DFT results

Ti3WC4 (space group P63/mmc) by r2SCAN -> bulk modulus 297 GPa
LiMnN (space group P4/mmm) by r2SCAN -> bulk modulus 78 GPa
LaPd11Ag24 (space group Cm) by r2SCAN -> bulk modulus 117 GPa
BaAc9Ge2Se8 (space group P4/nmm) by r2SCAN -> bulk modulus 60 GPa
HfMo6S14Cl12 (space group C2/m) by r2SCAN+D4 -> bulk modulus 23 GPa
NaScZr2N4 (space group R-3m) by PBEsol -> bulk modulus 151 GPa
CaLaAlHfO6 (space group P21) by r2SCAN -> bulk modulus 186 GPa
BiSbO2S (space group P21/m) by r2SCAN+D4 -> bulk modulus 23 GPa
Na3SeF (space group Pm-3m) by r2SCAN -> bulk modulus 38 GPa
tetragonal Ba2YCu3O6 (space group P4/mmm) by r2SCAN -> bulk modulus 106 GPa; vs experiment: bulk modulus = 125 GPa (tetragonal, high-pressure X-ray diffraction)
V2O5 (space group I4/m) by r2SCAN+D4 -> bulk modulus 49 GPa; vs experiment: V2O5 (Pmmn): bulk modulus = 50 GPa
LiAlSi2As4 (space group I-4) by r2SCAN -> bulk modulus 66 GPa
CaScS2 (space group R-3m) by PBEsol -> bulk modulus 84 GPa
ErPt5Ga2 (space group I4/mmm) by r2SCAN -> bulk modulus 197 GPa
ErMgPd (space group P-62m) by r2SCAN -> bulk modulus 80 GPa
gamma-FeO(OH) (space group Cmc21) by r2SCAN+U -> bulk modulus 94 GPa; vs experiment: FeO(OH) (Pnma): bulk modulus = 111 GPa (compression to 24.5 GPa at room temperature)